PBEsol gives Ta2NbRe4 (C2/m) a θ$_D$ from elastic constants of 373.6 K.
HSE06 predicts that WFeIr$_2$ (P4/mmm) has an elastic constant C$_{13}$ of 242.7 GPa, an elastic constant C$_{33}$ of 640.1 GPa, an elastic constant C$_{44}$ of 276.1 GPa, a ν$_H$ of 0.232, an aggregate compressional wave velocity V$_P$ of 5.935 km/s and a v$_t$ (polycrystal) of 3.505 km/s.
r²SCAN gives MnV$_4$Co$_2$Pd (I4/mmm) (on the lattice of MnFe4Co2Pd) (remark: doubtful) a mean density of states in a window of roughly ±0.2 eV centred on E$_F$ of 0.890 states/eV per atom, a spin polarization near the Fermi level of 60.06 % and a maximum local spin moment of 1.997 Bohr magnetons.
r²SCAN gives ScPt$_2$Cd (P4/mmm) a softest optical mode frequency at q = 0 (negative if unstable) of 97.10 cm^-1.
GLLB-SC gives HfZrSn$_2$S$_8$ (C2/m) (+2.4% biaxial strain in the (001) plane) a theoretical minimum direct band gap of 1.009 eV.
PBEsol+D3(BJ) predicts that Sr$_2$TeI$_2$ (R$\bar{3}$m) has an elastic constant C$_{13}$ of 15.26 GPa, an elastic constant C$_{33}$ of 30.81 GPa, an elastic constant C$_{44}$ of 12.18 GPa and a ν$_H$ of 0.281.
GW (G₀W₀@HSE06) predicts that Pb2SeTe (Pmn21) has a theoretical E$_{gap}$ of 0.99 eV. Experimentally, PbSe0.5Te0.5 (alloy, Fm-3m) has a band gap of 0.3 eV (300 K, optical gap).
GAM predicts that V5Te4 (I4/m) (+2.25% shear strain between [001] and [110]) has a magnetic moment of 0.05 μ_B/atom.
revTPSS predicts that ZrVNi$_2$Si$_4$ (P4mm) has a magnetic moment of 0.11 μ_B/atom.
r²SCAN predicts that Mo$_2$Ru$_7$Co$_3$ (Pm) (+4.5% shear strain between [100] and [010]) has an average nearest-neighbor distance of 2.576 Å, a shortest bond length from Mo to its first coordination sphere of 2.584 Å and a maximum distance from Mo to its first-shell neighbors of 2.736 Å.
SevenNet-l3i5 (machine-learned potential) gives ScTe$_2$ (Immm) (+1.5% uniaxial strain along [010]) a cell volume per atom of 28.3 Å³/atom.
DSH predicts that CH$_3$N$_3$O$_2$Se (P$\bar{1}$) (at 4 GPa) has a theoretical E$_{gap}$ of 6.76 eV.